Simulation summary

crystal & symmetry & system & functional & remark & volume [Å³/atom] & measured \\
\hline
orthorhombic PtCu$_3$Al & Imm2 & - & MACE-MPA-0 (machine-learned potential) & - & 13 & - \\
AlB2-type CrB$_2$ & P6/mmm & +1% biaxial strain in the (0001) plane & vdW-DF2 & doubtful & 8 & unstrained CrB2 (P6/mmm): volume = 7.82 Å³/atom (diffraction) \\